Simulation summary

crystal	symmetry	system	theory	remark	result	experiment
GeSiO3	Amm2	-	GGA-PBE	doubtful	hole conductivity effective mass (directional harmonic mean) 1.377 mₑ	-
Hf₃SnO₈	P4̄m2, no. 115	-	HSE	-	calculated minimum direct band gap 4.189 eV	-
Cu5AuSn2	Amm2	-0.5% biaxial strain in the (010) plane	GGA-PBEsol	-	longest Cu bond length in the first coordination shell 3.160 Å	-
thallium bismuth sulfide	R3̄m, no. 166	-	GGA-PBEsol	-	lowest q = 0 optical phonon frequency ν_opt (minus sign if imaginary) 42.87 cm^-1	-
CeNi₄Cd	F4̄3m, no. 216	+1.5% uniaxial strain along [001], other dimensions held	GGA-PBE	-	lowest q = 0 optical phonon frequency ν_opt (minus sign if imaginary) 101.9 cm^-1	-
orthorhombic perovskite sodium tantalate	Pnma, no. 62	+2% uniaxial strain along [001], other dimensions held	GGA-PBE	without LO-TO splitting	highest Γ-point phonon frequency 907 cm^-1	-
Ta₃W₂Ru₅	P2/m, no. 10	+1% biaxial strain in the (001) plane	GGA-PBE	-	atomic volume 15.8 Å^3/atom	-
ordered GaP₀.₄As₀.₄Sb₀.₂	R3m, no. 160	-1.6% biaxial strain in the (10-10) plane	GFN1-xTB (tight binding)	-	ΔE vs. the undeformed cell 4.340 meV per atom; mean biaxial stress (tension positive) -1.868 GPa	-
ordered TaAs₁.₅P₀.₅	Cm, no. 8	-	GGA-PBE	-	calculated band-gap energy 0.00 eV	-
HgCdSeTe	Pmm2	on the lattice of HgZnSeTe	DFT-LDA	without LO-TO splitting	highest Γ-point phonon frequency 223 cm^-1	-
ordered LiTa₀.₅Nb₀.₅O₃	P4/m, no. 83	-	SevenNet-l3i5 (machine-learned potential)	-	atomic volume 11.7 Å^3/atom	-
ordered Hf₀.₅Zr₀.₅Cl₄	P2, no. 3	-	DFT-LDA	-	atomic volume 24.3 Å^3/atom	-
HfSnO₄	P4̄m2, no. 115	-	r²SCAN	-	atomic volume 11.2 Å^3/atom	-
AlMoN₂	P3̄m1, no. 164	-	revTPSS	-	formation enthalpy -0.76 eV/atom	-
InGa3P4	P-4m2	on the lattice of InGa3As4	GGA-PBEsol	-	c33 87.07 GPa; c44 48.59 GPa; ν_H 0.149; speed of sound (longitudinal, polycrystalline) 5.054 km/s; polycrystalline shear wave velocity 3.245 km/s; elastic-constant Debye temperature T_D 367.8 K	-
Ba₂TiTaO₆	P4/mmm, no. 123	-	SevenNet-l3i5 (machine-learned potential)	-	atomic volume 13.7 Å^3/atom	-
Nb₄VN₅	I4/m, no. 87	-	SevenNet-l3i5 (machine-learned potential)	without LO-TO splitting	highest Γ-point phonon frequency 559 cm^-1	-
ordered InP₀.₂₅As₀.₅Sb₀.₂₅	Pm, no. 6	-	r²SCAN	doubtful: it includes the strain energy of another functional's geometry	formation enthalpy -0.32 eV/atom	-
Ti3MoN2	C2	-	GGA-PBEsol	-	electronic density of states near the Fermi level (within about 0.4 eV) 0.658 states/eV per atom	-
tin monoxide	Cmc2₁, no. 36	-	PBE+D3(BJ)	-	longest Sn bond length in the first coordination shell 2.423 Å	-
Ba₂SrZr₃O₉	Amm2, no. 38	on the lattice of Ba2SrTi3O9	GGA-PBEsol	-	effective mass of electrons 0.48 mₑ	-
BaSi	Cmcm	-1.5% biaxial strain in the (001) plane	GGA-PBE	-	ΔE vs. the undeformed cell 3.461 meV per atom; mean biaxial stress (tension positive) -1.194 GPa	-
LiMn₄Ni₃O₁₂	R3̄, no. 148	-	PBE+U	-	length of lattice vector a 10.33 Å; c 6.311 Å	-
zinc blende gallium arsenide	-	-2% biaxial strain in the (001) plane	DFT-LDA	without LO-TO splitting	highest Γ-point phonon frequency 281 cm^-1	unstrained GaAs (F-43m): highest zone-centre phonon 268.2 cm⁻¹ (far-infrared ellipsometry)
CdBe4Se5	I-4m2	-	GGA-PBEsol	-	formation enthalpy -0.71 eV/atom	-
ordered Ge₀.₂Si₀.₈C	P3m1, no. 156	-	PET-OMat-S (machine-learned potential)	-	atomic volume 10.8 Å^3/atom	-
HfNb₂VC₄	R3m, no. 160	+1% biaxial strain in the (0001) plane, other dimensions held	GGA-PBE	-	mean nearest-neighbour (NN) spacing 2.220 Å; shortest Nb nearest-neighbour distance 2.237 Å; longest Nb bond length in the first coordination shell 2.258 Å	-
NaBaSnBiO₆	F4̄3m, no. 216	-	WC	doubtful	electronic density of states near the Fermi level (within about 0.2 eV) 0.213 states/eV per atom	-
Ga2SbBi	P4mm	-	PBE+D3(BJ)	-	formation enthalpy 0.02 eV/atom	-
WC-type chromium monocarbide	P6̄m2, no. 187	-1% biaxial strain in the (0001) plane	GGA-PBE	-	electronic density of states near the Fermi level (within about 0.2 eV) 0.322 states/eV per atom; Fermi velocity averaged over the Fermi surface 3.677 10⁵ m/s; ΔE vs. the undeformed cell 3.440 meV per atom; mean biaxial stress (tension positive) -6.975 GPa	-
AlBN₂	Cm, no. 8	+4.5% uniaxial strain along [010]	CHGNet 0.3.0 (machine-learned potential)	-	atomic volume 9.0 Å^3/atom	-
HfNbSi2	Pmmm	-	MACE-MPA-0 (machine-learned potential)	-	atomic volume 16.6 Å^3/atom	-